Simulation summary

DFT-LDA run on PtCd₈ [I4/mmm, No. 139] finished: cell volume per atom = 18.5 A^3/atom
r2SCAN+SOC run on RbNaPb₂Sb₂ [P3m1, No. 156] finished: cell volume per atom = 36.6 A^3/atom
MS-B86bl run on double perovskite Cs₂AgAsCl₆ finished: cell volume per atom = 30.5 A^3/atom
DFT (PBEsol) run on HfZrSi₂C₄ [P3m1, No. 156], (0001) biaxial strain, ε = +4.5% finished: cell volume per atom = 13.8 A^3/atom
r2SCAN meta-GGA run on V₂Cr₂C₃ [C2/m, No. 12] finished: cell volume per atom = 9.7 A^3/atom
HSE06 hybrid DFT run on MgTiBr₆ [R-3, No. 148] finished: cell volume per atom = 27.7 A^3/atom
DFT (PBEsol) run on Sr₂PtAuAl₁₂ [I4/mmm, No. 139] finished: cell volume per atom = 19.9 A^3/atom
r2SCAN meta-GGA run on CrV2MoN4 [P-3m1], -1% biaxial strain in the (0001) plane finished: cell volume per atom = 8.6 A^3/atom
HSE06+D3 run on C34H44 [P-1], at 3 GPa finished: cell volume per atom = 7.0 A^3/atom; vs expt.: C34H44 (P-1) at ambient pressure: volume 8.63 Å³/atom (223 K, diffraction)
HSE06 hybrid DFT run on SrMnBi2 [I-4m2], at 1.5 GPa finished: cell volume per atom = 29.7 A^3/atom; vs expt.: SrMnBi2 (I4/mmm) at ambient pressure: volume 30.32 Å³/atom (diffraction)
DFT (PBEsol) run on CdMoF₆ [R-3, No. 148] finished: cell volume per atom = 15.3 A^3/atom
PET-MAD-S 1.6 (machine-learned potential) run on Pb₂Pd₃O₅ [Cmmm, No. 65], at 15 GPa finished: cell volume per atom = 12.9 A^3/atom